First-principles data

GaTi₂C MAX phase (P6₃/mmc), chlorine-on-carbon substitution (ClC), 1 in every 8 substituted by r²SCAN → a-axis lattice constant 3.098 Å, c-axis length 13.35 Å, average distance from the dopant site to its 6 nearest neighbors 2.286 Å, change in cell volume per atom 1.903 %
LaRhP (I41md) by r²SCAN → a-axis lattice constant 4.144 Å, c-axis length 14.36 Å; vs experiment: a = 4.185 Å
SnPdSe₄, copper-on-palladium substitution (CuPd) in a sheet, 1 in every 6 substituted by PBEsol → a-axis lattice constant 3.740 Å, lattice parameter b 6.412 Å, z_max − z_min of the atomic positions 3.031 Å, average distance from the dopant site to its 6 nearest neighbors 2.505 Å, relative variation of the area per atom -0.796 %
V3CoNi2Si3 (P3m1), Ga substituting for Si (site 2 of 3), 1 in 12 by r²SCAN (remark: doubtful) → a-axis lattice constant 3.767 Å, c-axis length 9.959 Å, average distance from the dopant site to its 10 nearest neighbors 2.597 Å, change in cell volume per atom 1.644 %
LiSc2TaO6 (R3) by HSE06 → a-axis lattice constant 5.276 Å, c-axis length 14.41 Å
calcium titanate-type Al₂MgO₄, sodium-on-magnesium substitution (NaMg), 1 in every 6 substituted by r²SCAN → a-axis lattice constant 2.768 Å, lattice parameter b 9.211 Å, c-axis length 9.453 Å, average distance from the dopant site to its 6 nearest neighbors 2.232 Å, change in cell volume per atom 1.038 %
Y4Ru3Rh (P4/mmm), Ag substituting for Ru (site 2 of 3), 1 in 12 by r²SCAN → a-axis lattice constant 4.826 Å, c-axis length 6.809 Å, average distance from the dopant site to its 8 nearest neighbors 3.031 Å, change in cell volume per atom 1.235 %
Cd₃PbSe₂Te₂ (Cm) by r²SCAN → a-axis lattice constant 16.31 Å, lattice parameter b 4.480 Å, c-axis length 7.680 Å
Sc₂Se, (100) slab, film thickness ~7 Å by PBEsol → a-axis lattice constant 3.520 Å, lattice parameter b 9.354 Å, mean NN distance 2.684 Å, z_max − z_min of the atomic positions 6.165 Å
PdTe2 (P-3m1), Ge substituting for Pd, 1 in 9 by r²SCAN → a-axis lattice constant 4.071 Å, c-axis length 5.275 Å, average distance from the dopant site to its 6 nearest neighbors 2.823 Å, change in cell volume per atom 1.084 %
Sn₂CaS₃ (I4/mmm) by r²SCAN → a-axis lattice constant 4.086 Å, c-axis length 17.42 Å
Pb₂SeTe (Pmmn), antimony-on-tellurium substitution (SbTe), 1 in every 8 substituted by r²SCAN → a-axis lattice constant 4.405 Å, lattice parameter b 7.689 Å, c-axis length 7.634 Å, average distance from the dopant site to its 6 nearest neighbors 3.169 Å, change in cell volume per atom -0.818 %
AuPd₄Sc (Cmmm) by r²SCAN → a-axis lattice constant 4.053 Å, lattice parameter b 11.60 Å, c-axis length 4.067 Å, mass density 11.59 g/cm³, mean NN distance 2.784 Å, shortest interatomic distance d_min 2.779 Å
NaO₄I (C2/c), lithium-on-sodium substitution (LiNa), 1 in every 4 substituted by r²SCAN → a-axis lattice constant 7.504 Å, lattice parameter b 11.83 Å, c-axis length 5.300 Å, average distance from the dopant site to its 8 nearest neighbors 2.541 Å, change in cell volume per atom -1.511 %
Ir₃B₂ (Fdd2) by r²SCAN → a-axis lattice constant 10.11 Å, lattice parameter b 12.09 Å, c-axis length 3.887 Å
α-V₂O₅, phosphorus-on-oxygen substitution (P_O) (2-fold site), dopant: P, 10% by r²SCAN → a-axis lattice constant 3.580 Å, lattice parameter b 12.69 Å, average distance from the dopant site to its 2 nearest neighbors 2.344 Å, change in cell volume per atom 5.981 %
Sn₄AuNi₂ (R3̄m) by r²SCAN → a-axis lattice constant 4.241 Å, c-axis length 26.61 Å; vs experiment: a = 4.226 Å (diffraction)
VAu₃Se₄ (P4̄3m), antimony-on-selenium substitution (Sb_Se), 1 in every 16 substituted by r²SCAN → a-axis lattice constant 6.030 Å, average distance from the dopant site to its 4 nearest neighbors 2.661 Å, change in cell volume per atom 0.829 %
NiMgCaGe₂ (I4̄m2), scandium-on-calcium substitution (ScCa), 1 in every 5 substituted by r²SCAN → a-axis lattice constant 4.060 Å, c-axis length 10.97 Å, average distance from the dopant site to its 16 nearest neighbors 3.240 Å, change in cell volume per atom -2.237 %
MoNbS₂Se₂ (P6̄m2) by r²SCAN+D3(BJ) → a-axis lattice constant 3.318 Å, c-axis length 12.50 Å
RhW₃B₃ (Cmcm), sulfur-on-boron substitution (SB) (next to 2 B), 1 in every 18 substituted by r²SCAN → a-axis lattice constant 3.220 Å, lattice parameter b 8.654 Å, c-axis length 11.12 Å, average distance from the dopant site to its 2 nearest neighbors 2.131 Å, change in cell volume per atom 1.384 %
chalcopyrite GaCuTe₂, germanium-on-gallium substitution (GeGa), dopant: Ge, 25% by r²SCAN → a-axis lattice constant 6.065 Å, c-axis length 12.10 Å, average distance from the dopant site to its 4 nearest neighbors 2.763 Å, change in cell volume per atom 1.745 %
AlMnY₃PS₆ (P1), distant dopant pair by r²SCAN (remark: not the ground state) → a-axis lattice constant 6.168 Å, lattice parameter b 9.631 Å, c-axis length 9.644 Å, closest separation of the P atom pair 4.861 Å
TlO₃Cl (R3m) by r²SCAN → a-axis lattice constant 6.049 Å, mass density 5.587 g/cm³, mean NN distance 1.795 Å, average distance from Cl to its 3 nearest neighbors 1.498 Å; vs experiment: a = 6.092, c = 8.098 Å (298 K, X-ray powder diffraction), density 5.5 g/cm³ (trigonal)